Computed values

Q: What does rev-vdW-DF2 give for C1 Hf1 Si1 Sn1 [P3m1, no. 156]?
A: The volume per atom is 18 Å³ per atom.

Task: estimate the vdW-DF-cx result for B2 Ta1 W1 [R3̄m, no. 166].
Answer: DOS near E_F (about ±0.2 eV) 0.345 states/eV per atom and avg. Fermi velocity v_F 5.161 10⁵ m/s

Task: estimate the Stillinger-Weber (force field) result for S1 Se1 Zn2 [Ima2, no. 46].
Answer: volume per atom 21 Å³ per atom

Task: estimate the HSE06@PBE result for MgZnO2 [Cm].
Answer: computed minimum direct energy gap 3.712 eV
Experimentally, MgZnO2 (alloy, P63mc) has a band gap of 4.5 eV (film).

Task: estimate the GGA-PBE result for rock-salt YN.
Answer: E_form -1.7 eV atom⁻¹
In experiments on YN (Fm-3m), the formation enthalpy is -71.5 kcal/mol (fcc, 298 K).

Q: What does PET-OMat-S (machine-learned potential) give for TaW [Cmmm] (+2.4% biaxial strain in the (001) plane) (remark: without LO-TO splitting)?
A: The top zone-centre optical mode is 179 1/cm.

Task: estimate the PW91 result for Cd4SeTe3 [Cm] (-1.2% biaxial strain in the (100) plane).
Answer: volume per atom 34 Å³ per atom

Task: estimate the GLLB-SC result for cubic BaTiO₃.
Answer: conduction-band effective mass 0.74 mₑ
In experiments on BaTiO3 (P4mm), the electron mass is 6.5 m_e (n-type).

Q: What does HSE give for Al1 B1 N2 [P3̄m1, no. 164]?
A: The computed minimum direct energy gap is 3.370 eV.

Task: estimate the r2SCAN+D3(BJ) result for In2AlAs2Sb [P3m1].
Answer: computed E_gap 0.0 eV

Task: estimate the HSEsol result for rutile (TiO₂) (uniaxial strain ε = +2% along [001]).
Answer: computed minimum direct energy gap 3.245 eV
Experimentally, unstrained TiO2 (rutile, P42/mnm) has a smallest direct gap of 3.2 eV.

Q: What does PBE+D3 give for Bi1 Sb1 Se3 [R3m, no. 160] (remark: doubtful: it includes the strain energy of another functional's geometry)?
A: The E_form is -0.3 eV atom⁻¹.

Q: What does GGA-PBE give for Hg1 Sn1 Zn2 [F4̄3m, no. 216] (2 GPa)?
A: The avg. Fermi velocity v_F is 11.63 10⁵ m/s.

Task: estimate the PET-OMat-S (machine-learned potential) result for cubic SrTiO₃ (uniaxial strain ε = +2.4% along [111]).
Answer: volume per atom 12 Å³ per atom
Experiment gives unstrained SrTiO3 (Pm-3m) a volume of 11.91 Å³/atom (diffraction).

Task: estimate the Tersoff (force field) result for 4H-SiC ((0001) plane strained biaxially by -2.4%).
Answer: volume per atom 10 Å³ per atom
As measured, unstrained SiC (R3m) has a volume of 10.36 Å³/atom (diffraction).

Task: estimate the r²SCAN result for Cu5NiSn2 [Pmm2] (-1.6% uniaxial strain along [010]).
Answer: DOS near E_F (about ±0.2 eV) 0.330 states/eV per atom

Q: What does GGA-PBE give for Al1 In1 N2 [P3m1, no. 156] (6 GPa) (remark: without LO-TO splitting)?
A: The top zone-centre optical mode is 728 1/cm.

Task: estimate the GGA-PBE result for Sn3V2S2Se8 [P3m1].
Answer: magnetic moment per atom 0.2 μB per atom

Q: What does GGA-PBEsol give for RuFeSi4 [R-3m]?
A: The volume per atom is 14 Å³ per atom.

Task: estimate the GGA-PBEsol result for Hf2 K1 La1 O6 [Fm3̄m, no. 225].
Answer: softest optical mode frequency at q = 0 (negative if unstable) -238.8 1/cm, average high-frequency dielectric constant 4.915, n_∞ (orientational average) 2.217 and refractive index difference n_e − n_o 0.000

Task: estimate the PBE+U result for Cd1 Cr4 O12 Sb3 [Im3̄, no. 204].
Answer: maximum site-projected spin moment 2.880 μB

Q: What does GGA-PBEsol give for Eu1 Pd2 Sn2 [P4/nmm, no. 129] (remark: doubtful)?
A: The DOS near E_F (about ±0.2 eV) is 1.024 states/eV per atom and the spin polarisation of the electronic states near the Fermi level is 55.59 %.

Task: estimate the GGA-PBE result for F6 Li2 Mn1 [P3̄1c, no. 163] (moments aligned ferromagnetically).
Answer: magnetic moment per atom 0.3 μB per atom

Task: estimate the SCAN result for α-B₆O.
Answer: conduction-band effective mass 0.33 mₑ

Q: What does GGA-PBE give for GaAlBN3 [P3m1] (at 1.5 GPa)?
A: The conduction-band effective mass is 0.37 mₑ.

Task: estimate the r²SCAN result for GaAlN2 [P3m1].
Answer: computed E_gap 3.0 eV

Q: What does GGA-PBEsol give for Ag1 Cu1 O1 [Cmme, no. 67] (5 GPa)?
A: The a-axis lattice constant is 5.985 Å, the lattice parameter b is 8.173 Å, the c lattice constant is 3.198 Å, the calculated density is 7.956 g/cm³, the average nearest-neighbor distance is 1.917 Å and the d_min(O–first shell) is 1.815 Å.

Task: estimate the GGA-PBE result for L12 LuAl₃ [Pm3̄m, no. 221] (cell parameters taken from LuGa₃) (remark: doubtful).
Answer: avg. Fermi velocity v_F 6.766 10⁵ m/s

Task: estimate the r²SCAN result for Nb1 O5 P1 [C2/c, no. 15].
Answer: conduction-band effective mass 0.90 mₑ

Q: What does GGA-PBEsol give for Ag2 Ge1 Mg1 S4 [Aem2, no. 39]?
A: The volume per atom is 22 Å³ per atom.

Task: estimate the GGA-PBEsol result for a 2D slab of Nb1 Se2 (both in-plane lattice constants changed by +0.5%).
Answer: softest optical mode frequency at q = 0 (negative if unstable) 128.8 1/cm

Q: What does GGA-PBEsol give for Mo1 Nb1 S6 V2 [R3, no. 146] ((0001) plane strained biaxially by +1%)?
A: The strain perpendicular to the (0001) plane is -1.117 %.